| Crystal | Symmetry | System | Method | Remark | Result | experiment |
|---|---|---|---|---|---|---|
| PtNi3GeSi3 | Pm | under uniaxial strain of +3% in the [100] direction | PBEsol | doubtful | strain energy 6.664 meV atom⁻¹ | - |
| alpha-GeTe | R3m | - | PET-OMAD-S (machine-learned potential) | - | Hill shear modulus 27.52 GPa; E_Hill 67.17 GPa; single-crystal elastic constant C11 88.27 GPa; single-crystal elastic constant C12 20.10 GPa; single-crystal elastic constant C13 27.53 GPa; single-crystal elastic constant C33 46.53 GPa | shear modulus 23.4 GPa (ultrasonic pulse-echo time of flight), Young's modulus 58.5 GPa (rhombohedral, ceramic, 300 K, derived from ultrasonic sound velocities) |
| MnCoSb2As2 | Pm | under an applied pressure of 8 GPa | PBE | - | density of states N(E) averaged over approximately E_F ± 0.2 eV 0.571 states/eV per atom; spin polarisation near the Fermi level -50.31 %; highest spin moment of any atom 0.885 μ_B | - |
| In3Al3PAs5 | P3m1 | (0001) plane strained biaxially by -1.5% | LDA | - | ε_⊥ (normal to the (0001) plane) 0.909 % | - |
| CaCdC2O6 | R-3 | (10-10) plane strained biaxially by +0.5% | PBEsol | - | calculated energy gap 3.50 eV | - |
| Li2TaNbO6 | Amm2 | - | PBEsol | - | formation energy from the elements -2.57 eV atom⁻¹ | - |
| Tl | P63/mmc | +0.5% biaxial strain in the (0001) plane | PW91 | doubtful: the k-mesh, or the interpolation on it, may be too coarse | atomic volume 31.1 A^3/atom | unstrained Tl (P63/mmc): volume 28.04 Å³/atom (5 K, diffraction) |
| BaLaMnO4 | Aem2 | - | PBE+U | - | formation energy from the elements -2.99 eV atom⁻¹ | - |